First-principles data

Within HSE06, RaSrSe2 [R-3m] is found to have an atomic volume of 35.1 Å^3/atom.
Ru5CoAl6 [P4/mmm] was studied in r²SCAN, where its D(E) averaged from about 0.4 eV below to about 0.4 eV above EF equals 0.680 states/eV per atom.
D019 Fe3Ga [P63/mmc] (+1.6% biaxial strain in the (10-10) plane) was studied in r²SCAN, where its frequency of the lowest Γ-point optical mode (negative values denote imaginary frequencies) equals 62.29 1/cm.
Ti3TaNb2W3Al3 [Imm2] (+2% biaxial strain in the (001) plane, other dimensions held) was studied in r²SCAN, where its calculated electronic band gap equals 0.00 eV.
Within PBEsol, NiPd2Zn [Fm-3m] (remark: without LO-TO splitting) is found to have an ω_max(Γ) of 215 1/cm.
ordered Sn0.5Ge0.5 [P-6m2] (-1.5% [0001] uniaxial strain) was studied in r²SCAN, where its mean ε_trans equals 0.239 %.
ordered Sn0.5Ge0.5S2 [I-4] was studied in PBEsol, where its calculated electronic band gap equals 1.97 eV.
Within PET-OMAD-S (machine-learned potential), RhPtCu4 [P4/mmm] is found to have a heat of formation of -0.01 eV per atom.
MoCo2B4 [Immm] was studied in r²SCAN, where its a equals 3.013 Å, its b-axis length equals 3.045 Å, its c equals 12.37 Å, its mass density equals 7.526 g cm⁻³ and its avg. NN distance rNN equals 1.926 Å. Experiment gives it a = 3.013, b = 3.072, c = 12.524 Å (single crystal, 293 K, single-crystal X-ray diffraction, on the paper's own axes).
Within GFN1-xTB (tight binding), In7NAs6 [R3m] is found to have an atomic volume of 26.1 Å^3/atom.
Ga2Al3P2Bi3 [R3m] was studied in PET-MAD-S 1.6 (machine-learned potential), where its heat of formation equals -0.15 eV per atom.
TiW2 [Fd-3m] was studied in MACE-MPA-0 (machine-learned potential), where its structural energy difference relative to the P-3m1 form equals 148.0 meV per atom.